C10H8N4 (P-1): calculated and measured properties

Volume
- experiment: 10.44 Å³/atom (298 K, diffraction)
- experiment: 10.21 Å³/atom (190 K, diffraction)
- calculated, r2SCAN+rVV10: 9.6 Å³/atom